Benchmark for BaLaCo2O6 (P4/mmm)

### Lattice constant c
| source | value | notes |
|---|---|---|
| PBEsol | 7.566 Å | calculated |
| experiment | 7.716 Å | X-ray powder diffraction |

### Lattice constant a
| source | value | notes |
|---|---|---|
| PBEsol | 3.85 Å | calculated |
| experiment | 3.9 Å | X-ray powder diffraction |